crystal  symmetry  system  method  remark  result  experiment
CoSbO4  I-4m2  -  PBE  doubtful  net spin moment 0.17 μ_B/atom  -
NbTaCo4  F-43m  -  PBEsol  -  density 11.58 g cm⁻³; mean distance to the closest neighbouring atom 2.478 angstrom; lattice constant a 6.636 angstrom; average Ta-site bond length (16 nearest neighbors) 2.781 angstrom  -
ordered Mg0.5Cd0.5Cl2  -  sheet  PBE  -  electron affinity (EA) 3.79 eV  -
ScInNa2F6  Fm-3m  -  HSEsol  -  calculated bandgap energy 3.27 eV  -
TiPb2SiO6  P4/mmm  at 5 GPa  WC  -  calculated bandgap energy 1.46 eV  -
zinc-blende GaSb  F-43m  -  PBE+SOC  -  formation energy from the elements -0.17 eV per atom  formation enthalpy -41.8 kJ/mol, or -0.217 eV/atom (298 K)
ordered AlSb0.75As0.25  Amm2  -  PET-OMAD-S (machine-learned potential)  without LO-TO splitting  ω_max(Γ) 348 cm-1  -
Co4NiSi10  R-3m  +2.4% biaxial strain in the (10-10) plane, other dimensions held  r2SCAN  -  calculated bandgap energy 0.00 eV  -
SnZnCTe  I212121  +2% biaxial strain in the (001) plane  PET-OMat-S (machine-learned potential)  -  cell volume per atom 22.9 Å^3/atom  -
ordered GaSe0.5S0.5  R3m  -  PBE+D3(BJ)  without LO-TO splitting  ω_max(Γ) 340 cm-1  GaSe0.5S0.5 (alloy, layered hexagonal, P63/mmc): highest zone-centre phonon 340 cm⁻¹ (Raman spectroscopy)
K  Im-3m  -  r²SCAN+D4  -  cell volume per atom 75.1 Å^3/atom  volume 72.23 Å³/atom (78 K, diffraction)
ordered LiTa0.5Nb0.5S3  R3  -  HSE06@PBE  -  calculated bandgap energy 1.77 eV  -
CuCs2SbF6  P4/mmm  -  PBE+U  -  cell volume per atom 20.6 Å^3/atom  -
layered perovskite Sr2RuO4  I4/mmm  -0.75% biaxial strain in the (001) plane  PBEsol  -  lattice constant a 3.804 angstrom; unit-cell parameter c 12.77 angstrom; density 6.114 g cm⁻³; mean distance to the closest neighbouring atom 2.100 angstrom; minimum distance from Ru to its nearest neighbors 1.902 angstrom; longest Ru–X distance (X = first-shell neighbor) 2.072 angstrom  unstrained Sr2RuO4 (K2NiF4 type, I4/mmm): a = 3.87, c = 12.74 Å, density 5.911 g/cm³
Sn2CoMgH6  Amm2  -  PBEsol  doubtful: it includes the strain energy of another functional's geometry  formation energy from the elements 0.19 eV per atom  -
tetragonal TiMg2O4  -  -1.5% biaxial strain in the (001) plane  rigid-ion Morse (force field)  -  strain energy per atom 3.010 meV per atom; mean in-plane stress (negative in compression) -2.992 GPa  -